Crystal, Space group, System, measured, Theory, Remark, top zone-centre optical mode [cm^-1]
Mg3CTe, Pm-3m, -, -, DFT-LDA, without LO-TO splitting, 533
sodium lutetium sulfide, R-3m, -, -, r²SCAN, without LO-TO splitting, 290
CoNi7Al8, Pmmm, -, -, EAM (force field), without LO-TO splitting, 396
cubic perovskite rubidium cadmium fluoride, -, -, -, PET-MAD-S 1.6 (machine-learned potential), without LO-TO splitting, 429
KGaF4, I-4m2, -, -, PET-MAD-S 1.6+D3(BJ) (machine-learned potential), without LO-TO splitting, 629
Mo3InTe3, P6_3/m, -, -, GGA-PBE, without LO-TO splitting, 268
SnSi, F-43m, -3% biaxial strain in the (111) plane, -, GFN1-xTB (tight binding), without LO-TO splitting, 376
beta-silicon nitride, -, under 6 GPa, Si3N4 (P63/m) at ambient pressure: highest zone-centre phonon 1047 cm⁻¹ (Raman), GGA-PBEsol, without LO-TO splitting, 1069
LaAlSc2O6, P4/mmm, -, -, SevenNet-0 (machine-learned potential), without LO-TO splitting, 672
B2 MgTl, Pm-3m, -0.75% biaxial strain in the (001) plane, -, GGA-PBEsol, without LO-TO splitting, 154
molybdenum diphosphide, P6_3/mmc, -, -, GGA-PBE, without LO-TO splitting, 563
PbSi7C4Ge4, P3m1, -, -, PET-OMAD-S (machine-learned potential), without LO-TO splitting, 734
La2ScTiO6, P4/mmm, -, -, MACE-MPA-0 (machine-learned potential), without LO-TO splitting, 673
alpha-tungsten carbide, -, "(0001) biaxial strain, ε = -1.5%", -, GGA-PBE, without LO-TO splitting, 621
β-silicon carbide, -, "(111) biaxial strain, ε = +2%", "unstrained SiC (3C (zinc blende), F-43m): highest zone-centre phonon 797.5 cm⁻¹ (292 K, FTIR reflectance)", GGA-PBE, without LO-TO splitting, 767
lithium chromium titanate, Imma, -, "LiCrTiO4 (alloy, Fd-3m): highest zone-centre phonon 665 cm⁻¹ (Raman)", MACE-MPA-0 (machine-learned potential), without LO-TO splitting, 576
lanthanum oxytelluride, I4/mmm, -, -, r²SCAN, without LO-TO splitting, 416
Cs2CuSbF6, P4/mmm, -, -, SevenNet-0 (machine-learned potential), without LO-TO splitting, 335
InGa2Sb3, Imm2, -, -, DFT-LDA, without LO-TO splitting, 219
CeRu2Si2, I4/mmm, "(001) biaxial strain, ε = -1%", -, GGA-PBEsol, without LO-TO splitting, 403
Ge5C7, P3m1, -, -, PET-OMAD-S (machine-learned potential), without LO-TO splitting, 1140
Mn6Pt5Ni, Pmmm, -, -, PET-OMat-S (machine-learned potential), without LO-TO splitting, 257
germanium-I, -, -, highest zone-centre phonon 301 cm⁻¹ (Raman spectroscopy), AM05, without LO-TO splitting, 284
SnZnPF, P4/mmm, -, -, GGA-PBE, without LO-TO splitting, 349